DFT results

* Li2TaNbO6 [Amm2], (010) surface, 13.3 Å film: HSE06@PBE calculated lowest direct bandgap 5.306 eV
* InAlSb2 [P3m1], Ge substituting for Al, under -1% of biaxial strain in the (0001) plane, 1 in 9: DFT-PBEsol (remark: doubtful) total magnetic moment per cell 0.382 μ_B, largest on-site spin moment 0.039 μ_B
* TiW [Pm-3m, cubic], neutral Ti-on-W antisite (Ti_W), Ti-rich environment, 32 atoms per supercell: DFT-r2SCAN formation energy E_f 0.0 eV
* NaLiVBiO6 [R3, rhombohedral]: revPBE E_f -1.6 eV atom⁻¹
* Ti4CN (100) surface [I-4m2, tetragonal], 4.2 Å slab: DFT (LDA) electronic DOS in a window of about ±0.2 eV centered on the Fermi energy 0.803 states/eV per atom
* ordered Hf0.75Zr0.25O2 [P1, triclinic], neutral vacant Hf site (Va_Hf) (site 1 of 3), simulation box of 36 atoms: DFT-r2SCAN (remark: doubtful) total magnetic moment per cell 2 μ_B, largest on-site spin moment 0.750 μ_B
* TaNbN2 [Pmm2], Sb substituting for Ta, under -1% of biaxial strain in the (010) plane ({11-20} on the underlying hexagonal axes), 12.5% Sb: DFT-PBE electronic DOS in a window of about ±0.4 eV centered on the Fermi energy 0.090 states/eV per atom
* Ni2AuSn (110) surface [Fm-3m, cubic], 8.6 Å slab: DFT-PBE WF 4.7 eV
* TaWSSe3 [P3m1, trigonal], neutral vacant Se site (Va_Se) (site 1 of 3), simulation box of 24 atoms: PBE+D3(BJ) average outward movement of the atoms coordinating the defect site -0.105 angstrom, max. displacement of host atoms 0.130 angstrom
* Rh [Fm-3m], (111) surface, 10.9 Å film: DFT-PBE WF 5.2 eV; vs measured: work function 5.46 eV (single crystal, (111) face, recommended value from a review of measurements)
* ordered Mg0.5Zn0.5O [R-3m, rhombohedral]: DFT-PBE calculated lowest direct bandgap 3.008 eV; vs measured: Mg0.5Zn0.5O (alloy, P63mc): band gap 4.5 eV (film)
* Mg4GeSnO8 [P3m1, trigonal]: DFT-PBE lattice parameter a 6.119 angstrom, length of lattice vector c 5.150 angstrom
* InAlSbBi [R3m], (11-20) surface, 6.9 Å film: SCAN ionization potential 4.7 eV
* La6In2CO [P4/mmm, tetragonal], Se atom occupying an O lattice site (Se_O), sublattice concentration 1/4: DFT-PBE lattice parameter a 5.238 angstrom, length of lattice vector c 10.52 angstrom, ⟨d⟩ from the doped site to its 6 NNs 2.858 angstrom, relative change in mean atomic volume 4.271 %
* NiAl4 (110) surface [I4/m, tetragonal], 17.3 Å slab: MACE-MPA-0 (machine-learned potential) E_surf 0.5 J/m^2
* Sn2CGe [R3m, rhombohedral]: MACE-MPA-0 (machine-learned potential) bulk modulus 73 GPa
* MoCo (101) surface [P4/mmm, tetragonal], 8.5 Å slab: DFT-PBEsol electronic DOS in a window of about ±0.2 eV centered on the Fermi energy 1.241 states/eV per atom
* ScNb2VB4 [Amm2, orthorhombic]: MACE-MPA-0 (machine-learned potential) E_f -0.7 eV atom⁻¹
* ordered ZnS0.6Se0.4 (11-20) surface [R3m, rhombohedral], 3.9 Å slab: DFT (LDA) calculated energy band gap 3.3 eV
* niobium(IV) sulfide (110) surface [P42/mnm, tetragonal], 8.5 Å slab: DFT-PBEsol mean NN distance 2.355 angstrom, z_max − z_min of the slab's atomic positions 8.235 angstrom, shortest interatomic contact 2.301 angstrom
* CdCu3S4 [P3m1, trigonal], neutral vacant Cu site (Va_Cu) (site 2 of 3), simulation box of 32 atoms: DFT (LDA) electronic DOS in a window of about ±0.4 eV centered on the Fermi energy 0.667 states/eV per atom
* ordered In0.5Ga0.5As (11-20) surface [P3m1, trigonal], 10.5 Å slab: r2SCAN+D4 electron affinity 4.1 eV
* TiTaSi4 [F222, orthorhombic], neutral vacant Ti site (Va_Ti), 36-site supercell, all Δμ = 0 relative to the elemental phases: DFT-PBEsol formation energy E_f 4.0 eV
* B1 hafnium(IV) carbide (001) surface, 4.7 Å slab: DFT-PBE WF 3.1 eV; vs measured: HfC (Fm-3m): work function 3.4 eV